How well do first-principles methods describe C18H20 (P21/c)?

Volume
- calculated, r2SCAN+rVV10: 8.22 Å³/atom
- lab: 8.95 Å³/atom (298 K, diffraction)
- lab: 9.43 Å³/atom (180 K, diffraction)
- lab: 8.62 Å³/atom (296 K, diffraction)